DFT results

[HISS] Y5Pd2Ag (#69): electronic DOS in a window of about ±0.4 eV centered on the Fermi energy = 0.808 states/eV per atom
[GGA-PBEsol] BaIr4Si4 (#87), aluminum on the silicon site (Al_Si), 1-in-12 replacement: electronic DOS in a window of about ±0.4 eV centered on the Fermi energy = 0.288 states/eV per atom
[HSE] GaGe2Sb (I-42d), neutral Ge vacancy, 32-atom cell: electronic DOS in a window of about ±0.4 eV centered on the Fermi energy = 0.030 states/eV per atom
[HSE] cupric oxide (#131), lead on the copper site (Pb_Cu), 12.5% Pb doping: electronic DOS in a window of about ±0.4 eV centered on the Fermi energy = 0.325 states/eV per atom
[HSE] NbPtGe (#187): electronic DOS in a window of about ±0.4 eV centered on the Fermi energy = 0.502 states/eV per atom
[GGA-PBEsol] Cu2SiSe3 (#44): electronic DOS in a window of about ±0.4 eV centered on the Fermi energy = 0.148 states/eV per atom
[HSE] Ti5NbCN5 (P3m1), neutral C-on-N antisite (site 1 of 5), 48-atom cell (remark: doubtful: the k-mesh, or the interpolation on it, may be too coarse): electronic DOS in a window of about ±0.4 eV centered on the Fermi energy = 0.283 states/eV per atom
[GGA-PBEsol] Y2Ir3NiAl4 (P-4m2), neutral Ni interstitial, 30-atom cell (remark: doubtful: it relaxed to a cell whose proportions differ from the given one's by over 8%): electronic DOS in a window of about ±0.4 eV centered on the Fermi energy = 0.524 states/eV per atom
[MS-B86bl] NbFe8Al3 (#156), neutral vacant iron site (Va_Fe) (site 4 of 4), 36 atoms/cell: electronic DOS in a window of about ±0.4 eV centered on the Fermi energy = 0.748 states/eV per atom, spin polarization around the Fermi energy = -9.73 %, total spin moment per cell = 44.5 μB, maximum site-projected spin moment = 2.489 μB
[LDA] MgCu2-type lanthanum dialuminide, neutral nitrogen interstitial defect (N_i), 24 atoms/cell: electronic DOS in a window of about ±0.4 eV centered on the Fermi energy = 0.556 states/eV per atom
[HSE] Ti2Nb4N3 (#8): electronic DOS in a window of about ±0.4 eV centered on the Fermi energy = 0.285 states/eV per atom
[GGA-PBEsol] Fe3Si (Fm-3m), In substituting for Si, 25% In: electronic DOS in a window of about ±0.4 eV centered on the Fermi energy = 0.918 states/eV per atom, spin polarization around the Fermi energy = -2.97 %, total spin moment per cell = 20.77 μB, maximum site-projected spin moment = 2.591 μB
[r2SCAN+D3(BJ)-ATM] La2PtZn3Ga4 (#115): electronic DOS in a window of about ±0.4 eV centered on the Fermi energy = 0.414 states/eV per atom
[r²SCAN] trimanganese silicide (#225) (remark: doubtful: the run may have ended in a false, metastable or unconverged electronic or spin state): electronic DOS in a window of about ±0.4 eV centered on the Fermi energy = 0.610 states/eV per atom, spin polarization around the Fermi energy = -42.52 %, maximum site-projected spin moment = 1.653 μB; vs observed: ordered moment 1.72 μB (single crystal, for Mn, single-crystal neutron diffraction)
[vdW-DF2] Mg5Pd4In4 (I4/m): electronic DOS in a window of about ±0.4 eV centered on the Fermi energy = 0.310 states/eV per atom
[HSE] YIrPtSi2 (#129), neutral vacant silicon site (Va_Si) (4-fold site), 40 atoms/cell: electronic DOS in a window of about ±0.4 eV centered on the Fermi energy = 0.281 states/eV per atom